Calculated properties

Formula, Symmetry, Case, Method, Remark, Result, measured
orthorhombic CuSiO3, Pmma, "point defect Al_Si, 12.5% Al doping", r2SCAN+rVV10, not the ground state; doubtful: the result may have an error that comes from the set-up or the analysis, calculated widest DOS gap near the Fermi level E_F 0.979 eV, "undoped CuSiO3 (dehydrated dioptase, R-3): band gap = 3.52 eV (powder, 300 K, UV-VIS reflectance)"
tetragonal Mg2CuGaSe4, I-42m, "point defect As_Se, 1 out of 20", HSE06, -, calculated widest DOS gap near the Fermi level E_F 1.109 eV; calculated energy gap between occupied and unoccupied states 0.868 eV; total magnetization of the cell 1 Bohr magnetons; largest local magnetic moment (spin contribution) 0.253 Bohr magnetons, -
HfPt2S3Se3, -, "point defect Te_S (site 2 of 3) in a sheet, 1 out of 9", PBEsol, -, calculated widest DOS gap near the Fermi level E_F 0.741 eV; calculated energy gap between occupied and unoccupied states 0.741 eV, -
V2CdBr6, -, "neutral point defect Vac_Br (next to 3 V) in a sheet, calculated in a cell of 27 atoms", HSE06+SOC, not the ground state, calculated widest DOS gap near the Fermi level E_F 1.783 eV; calculated energy gap between occupied and unoccupied states 1.783 eV; total magnetization of the cell 19 Bohr magnetons; largest local magnetic moment (spin contribution) 2.805 Bohr magnetons; maximum magnitude of the site-projected orbital moment 0.027 Bohr magnetons, -
monoclinic Al2B4PAs5, Cm, "point defect Sb_As (site 3 of 5), 1 out of 15", LDA, -, calculated widest DOS gap near the Fermi level E_F 0.426 eV; calculated energy gap between occupied and unoccupied states 0.426 eV, -
antiferrodistortive SrTiO3, -, "point defect Cd_Ti, 1 out of 8", HSE06, doubtful: the cell isn't fully relaxed, calculated widest DOS gap near the Fermi level E_F 2.678 eV; calculated energy gap between occupied and unoccupied states 0.000 eV; total magnetization of the cell 0.500 Bohr magnetons; largest local magnetic moment (spin contribution) 0.048 Bohr magnetons, "undoped SrTiO3 (perovskite, I4/mcm): band gap = 3.22 eV (single crystal, 8 K, photoluminescence)"
H3CuZnO3Cl, P21/m, "neutral H vacancy (site 1 of 2), 36-atom cell", r2SCAN+D3(BJ), -, calculated widest DOS gap near the Fermi level E_F 1.450 eV; calculated energy gap between occupied and unoccupied states 0.407 eV, -
monoclinic Cd4Zn4Se7Te, Pm, "point defect Au_Zn (site 4 of 4), 1 out of 8", LDA, -, calculated widest DOS gap near the Fermi level E_F 0.254 eV; calculated energy gap between occupied and unoccupied states 0.000 eV, -
monoclinic CuBi3O6, P2/m, "neutral point defect V_Cu, calculated in a cell of 40 atoms", HSE06, -, calculated widest DOS gap near the Fermi level E_F 1.026 eV; calculated energy gap between occupied and unoccupied states 0.000 eV, -
HgZn5S3Se3, Pmm2, "neutral Se vacancy (site 2 of 3), 24-atom cell", HSE06, -, calculated widest DOS gap near the Fermi level E_F 1.615 eV; calculated energy gap between occupied and unoccupied states 1.615 eV, -
triclinic In4P3Sb, P1, -, HSE06, -, calculated widest DOS gap near the Fermi level E_F 0.492 eV; calculated energy gap between occupied and unoccupied states 0.492 eV, -
ZnAl2O4 spinel, -, "point defect Ag_Al, 1 out of 8", BEEF-vdW, "doubtful: the moment doesn't fit the electron count, so bands are partly filled on this k-mesh", calculated widest DOS gap near the Fermi level E_F 1.617 eV; calculated energy gap between occupied and unoccupied states 0.000 eV, -
Sr2CuO2Cl, R-3m, "N substituting for O, 1 in 8", HSE06, "doubtful: the run may have ended in a false, metastable or unconverged electronic or spin state", calculated widest DOS gap near the Fermi level E_F 2.007 eV; calculated energy gap between occupied and unoccupied states 1.260 eV, -
monoclinic Ag4CdGe2S7, Cc, "point defect Sn_S (site 7 of 7), 1 out of 14", PBE0, -, calculated widest DOS gap near the Fermi level E_F 1.947 eV; calculated energy gap between occupied and unoccupied states 1.947 eV, -
Ga6Ge5, R-3c, "neutral Ge-on-Ga antisite, 44-atom cell", HSE06, doubtful, calculated widest DOS gap near the Fermi level E_F 0.483 eV, -
Ga3AlP2Sb2, Pm, "neutral P-on-Sb antisite (next to 4 Ga), 32-atom cell", GW (G0W0 from r2SCAN), -, calculated widest DOS gap near the Fermi level E_F 0.660 eV; calculated energy gap between occupied and unoccupied states 0.660 eV, -